Benchmark for DyBi2O4Cl (P4/mmm)

Lattice constant a: calculated: PBE 3.903 Å | expt.: 3.855 Å (diffraction)
Volume: calculated: r²SCANh 16.57 Å³/atom; HSE06 16.68 Å³/atom; MACE-MPA-0 (machine-learned potential) 17.32 Å³/atom; r²SCAN 16.7 Å³/atom; r²SCAN+rVV10 16.44 Å³/atom; PBE 17.32 Å³/atom; SevenNet-l3i5 (machine-learned potential) 17.23 Å³/atom | expt.: 16.52 Å³/atom (diffraction)
Lattice constant c: calculated: PBE 9.1 Å | expt.: 8.893 Å (diffraction)